Computed values

formula  space group  system  method  computed minimum vertical band gap [eV]  expt.
YScAl4N6  Cm  on the lattice of YScGa4N6  DFT (LDA)  2.697  -
Pb2HfZrO6  P4/mmm  -  AM05  2.422  -
O₆Pb₂SnZr  R3m  -2.25% strain applied along the [0001] axis  HSE06@PBE  4.478  -
WMoSSe3  P3m1  -3% biaxial strain in the (0001) plane  HSE06@PBE  2.104  -
SnSi5  Cmc21  -  HSE06@PBE  0.852  -
Mg4PdO6  R-3c  -  DFT-PBE  1.969  -
Al₃CuGa₂O₈  P1  with the lattice vectors of CuIn₂Al₃O₈  DFT-PBEsol  0.880  -
silica  I4/mmm  pressurized to 3 GPa  DFT-PBEsol  5.514  SiO2 (P42/mnm) at ambient pressure: optical gap = 8.75 eV (single crystal, 290 K, optical absorption threshold)
disilicon dinitride oxide  Cmc2₁  -  DFT-r2SCAN  5.611  -
GST124  -  sheet  DFT (LDA)  0.551  -
strontium titanate  Pm  with the lattice vectors of BaTiO₃  DFT-PBEsol  2.628  unstrained SrTiO3 (cubic perovskite): smallest direct gap = 3.75 eV (298 K, Gamma-Gamma)
BrFNa₂  R3̄m  with the lattice vectors of Na₂FCl  HSE06@PBE  4.327  -
ordered Ge₀.₅Sn₀.₅O₂  Cmmm  +1.5% strain applied along the [010] axis  HSE06@PBE  2.679  -
ordered Ga₀.₅Al₀.₅N  P3m1  [112̄0] axis strained by +2%, remaining dimensions unchanged  DFT-HSE06  4.033  -
cadmium chloride  R3̄m  (0001) in-plane biaxial strain of +1%  HSE06@PBE  4.793  unstrained CdCl2 (R-3m): band gap = 6.4 eV (single crystal, near-normal-incidence reflectance)
wurtzite cadmium telluride  -  -  HSE06@PBE  1.505  CdTe (P63mc): band gap = 1.47 eV (film, UV-Vis absorption)